Computed values

Formula, Symmetry, System, observed, Theory, Theoretical band gap [eV]
BeCd2HgSe4, Pmm2, -, -, PBEsol+U, 0.4
TiTa2NbC4, P4/mmm, -, -, HSEsol, 0.0
Au3InSb2, I4/mmm, +5.4% shear strain between [100] and [001], -, hybrid DFT (HSE06), 0.0
paratellurite (tellurium dioxide), -, "-3% biaxial strain in the (110) plane, other dimensions held", "TeO2 (P41212): optical gap = 3.69 eV (from a Tauc plot for an indirect gap, at room temperature, by diffuse reflectance, on a powder)", hybrid DFT (HSE06), 4.0
Al4NP3, Amm2, -, -, hybrid DFT (HSE06), 0.5
CuAu, P-3m1, on the lattice of PtAu, -, hybrid DFT (HSE06), 0.0
CsLiH2, R3m, -, -, optB88-vdW, 2.4
HfTeH2, R3m, -, -, hybrid DFT (HSE06), 0.8